Calculated properties

We ran DFT-PBEsol on MoO12W3 in #123 and found that its lattice parameter a is 7.606 Å, its unit cell dimension c is 3.803 Å, its D_calc is 6.337 g/cc, its nearest-neighbor distance averaged over all atoms is 1.900 Å, its shortest W–neighbor distance in the first coordination shell is 1.901 Å and its d_max from W to its first coordination shell is 1.907 Å. We ran DFT-PBEsol on B4C4MgPb in #10 and found that its DOS within ~0.2 eV of EF is 0.115 states/eV per atom. When Ta2NbN3 in P-6 is calculated with SevenNet-l3i5 (machine-learned potential), the min. optical phonon freq. at Γ (imag. as negative) is 117.1 cm⁻¹. We ran DFT-PBEsol on Cd4SSeTe2 in #160 and found that its enthalpy of formation is -0.45 eV/atom. When GeSn5 in #22 (-2% (001) biaxial strain) is calculated with DFT-PBE, the DOS within ~0.2 eV of EF is 0.431 states/eV per atom. We ran SevenNet-l3i5 (machine-learned potential) on zinc germanium nitride in #160 (in the ZnSiN2 lattice) (remark: without LO-TO splitting) and found that its top zone-centre optical mode is 830 cm⁻¹. Experiment gives unstrained ZnGeN2 (Pna21) a highest zone-centre phonon of 785.9 cm⁻¹ (single crystal, polarized micro-Raman). We ran PBEsol+D3(BJ) on 3C-silicon carbide in #216 and found that its theoretical band gap is 1.23 eV. Experimentally, it has a band gap of 2.2 eV (3C, 298 K). When RhNi2Cu2 in I4/mmm is calculated with DFT-PBEsol, the theoretical band gap is 0.00 eV. When AlGa5P6 in #156 is calculated with DFT-PBE, the cell volume per atom is 20.9 A^3/atom. When ferric titanate in #36 (uniaxial [100] strain of +1.5%) is calculated with revPBE, the magnetization M is 0.00 μB per atom. When tetragonal perovskite barium titanate (uniaxial [100] strain of -0.5%) is calculated with DFT-r2SCAN (remark: doubtful), the directionally averaged hole effective mass (harmonic mean) is 1.232 m₀. We ran GFN1-xTB (tight binding) on HfO5Ti2 in #8 and found that its theoretical band gap is 0.00 eV. When Ga4SSe2Te in #156 is calculated with PBE+D3(BJ) (remark: doubtful), the D_calc is 4.935 g/cc. When MgPd2Ti in #123 is calculated with DFT-PBE (remark: doubtful: the average over energy may be far from the value at the Fermi level itself, and can even change the other way), the DOS within ~0.2 eV of EF is 0.984 states/eV per atom. We ran WC on CMoTi in #156 (remark: doubtful: it includes the strain energy of another functional's geometry) and found that its enthalpy of formation is -0.52 eV/atom. We ran DFT-PBEsol on GeO6SiZr in #3 and found that its cell volume per atom is 18.3 A^3/atom. We ran DFT (LDA) on a freestanding sheet of copper(I) chloride and found that its theoretical Eg (direct) is 1.757 eV. When NbO4W in #187 (-3% (0001) biaxial strain) is calculated with PBE+D3(BJ), the lattice parameter a is 2.805 Å, the unit cell dimension c is 9.981 Å, the D_calc is 8.318 g/cc, the nearest-neighbor distance averaged over all atoms is 2.034 Å, the shortest W–neighbor distance in the first coordination shell is 2.036 Å and the d_max from W to its first coordination shell is 2.036 Å. When AlIn3N4 in #160 is calculated with GFN1-xTB (tight binding), the modulus of rigidity (Hill average) is 32.32 GPa, the Young's modulus E in the Hill approximation is 85.45 GPa, the C11 is 125.8 GPa, the C12 is 58.29 GPa, the C13 is 54.06 GPa and the C33 is 135.1 GPa. We ran vdW-DF-C09 on GeSeSnTe in #31 (+3% (010) biaxial strain, out-of-plane dimension fixed) and found that its directionally averaged hole effective mass (harmonic mean) is 0.299 m₀. We ran DFT-PBEsol on AlAs4Ga2In in #115 and found that its cell volume per atom is 24.2 A^3/atom. We ran MACE-MPA-0 (machine-learned potential) on low-temperature 2H-barium manganite (uniaxial [0001] strain of +1%) and found that its strain energy per atom is 0.959 meV atom⁻¹ and its uniaxial tensile stress (negative in compression) is 2.101 GPa. We ran DFT-PBEsol on C2InLu6Zn in #123 and found that its DOS within ~0.2 eV of EF is 0.693 states/eV per atom. When SSeSn in #1 (+1% (001) biaxial strain, out-of-plane dimension fixed) is calculated with HSEsol, the theoretical band gap is 1.33 eV. Experiment gives SSeSn (alloy, P-3m1) a band gap of 1.59 eV (nanostructure, diffuse reflectance).